* Sn3Si5 in R3m: HSE E_f 0.16 eV/atom
* RuPtCuAl3 in Amm2: r²SCAN resistivity ρ at 300 K 31.5 μΩ·cm
* PtSbTe in Pmn21: N12 E_f -0.37 eV/atom
* chalcopyrite AuInS2: HSE E_f -0.38 eV/atom
* Cs3BS2O in Pm: DFT-LDA mean atomic volume 42.1 Å^3/atom
* Mg2Si in Fm-3m, +2.4% uniaxial strain along [001], other dimensions held: WC (remark: without LO-TO splitting) highest Γ-point phonon frequency 267 cm-1; vs experimental value: unstrained Mg2Si (Fm-3m): highest zone-centre phonon = 266.9 cm⁻¹ (300 K, infrared-active TO mode)
* Ba2H3Br in P-3m1: GGA-PBEsol static k value 10.8
* Ti4NbCo in P4/mmm, +4.5% shear strain between [001] and [100]: GGA-PBEsol DOS within ~0.2 eV of E_F 1.148 states/eV per atom, spin polarisation near the Fermi level -0.42 %, largest single-site spin moment (m_max) 0.316 μ_B, strain-induced change in total energy 5.319 meV atom⁻¹, shear stress component 2.351 GPa
* Sb2O2Se in I4/mmm: MACE-MPA-0 (machine-learned potential) (remark: without LO-TO splitting) highest Γ-point phonon frequency 385 cm-1
* L1₂-ordered Pd3Ag, under biaxial strain of -1.5% in the (001) plane: MACE-MPA-0 (machine-learned potential) mean atomic volume 15.8 Å^3/atom
* ZnIn2TiO6 in R3, uniaxial [0001] strain of -1.5%: SCAN+rVV10 strain-induced change in total energy 1.502 meV atom⁻¹, stress along the uniaxial loading direction (positive for tension) -2.666 GPa
* Zn2ScAl3O8 in R-3m: r²SCAN theoretical band gap 4.29 eV
* Y2TiIn2 in Immm: AM05 magnetic moment 0.31 μ_B/atom
* 3R graphite (carbon), uniaxial [11-20] strain of +2%: SCAN+rVV10 strain-induced change in total energy 11.13 meV atom⁻¹, stress along the uniaxial loading direction (positive for tension) 20.53 GPa
* In3GaAlN5 in R3m, under biaxial strain of -3% in the (10-10) plane: GGA-PBEsol mean atomic volume 13.1 Å^3/atom
* Sc2Pb in P63/mmc: SevenNet-l3i5 (machine-learned potential) mean atomic volume 24.2 Å^3/atom
* BaSbAuTe3 in P21/m: B1WC theoretical band gap 1.01 eV
* Si3As4 in P63/m: GGA-PBEsol (remark: without LO-TO splitting) highest Γ-point phonon frequency 406 cm-1
* La3AsS2 in Immm: HSEsol θ_D from elastic constants 318.9 K
* antiperovskite Mg3NBi: GGA-PBEsol mean atomic volume 16.9 Å^3/atom
* ScZn2SbO6 in R3: GGA-PBEsol static k value 20.0
* 2H-TaSe2 in P63/mmc: TM theoretical band gap 0.00 eV; vs experimental value: band gap = 0 eV (2H, a metal, no gap)
* LaIrZn in P-6m2, uniaxial [1-100] strain of +2.4%: r²SCAN DOS within ~0.2 eV of E_F 0.466 states/eV per atom, average electron speed at the Fermi level 4.304 10⁵ m/s, strain-induced change in total energy -0.394 meV atom⁻¹, stress along the uniaxial loading direction (positive for tension) -0.674 GPa
* HfRhAu2 in P4/mmm: PET-OMat-S (machine-learned potential) mean atomic volume 17.2 Å^3/atom